We ran PBE+D3 on GaS in P63mc and found that its calculated minimum vertical band gap is 1.560 eV. Experimentally, GaS (hexagonal, P63/mmc) has a smallest direct gap of 3.05 eV. When ordered Ta1.5Nb0.5O5 in Pmm2 ((001) plane strained biaxially by +0.5%) is calculated with PBE, the me* is 0.59 m_e. We ran LDA on AsI3 in R-3 (pressurized to 1 GPa) and found that its orientationally averaged effective hole mass (harmonic average) is 0.726 m_e. We ran HSE06 on sulvanite Cu3VS4 in P-43m and found that its calculated E_gap is 2.06 eV. In the lab, it shows a band gap of 1.55 eV (powder, optical spectroscopy).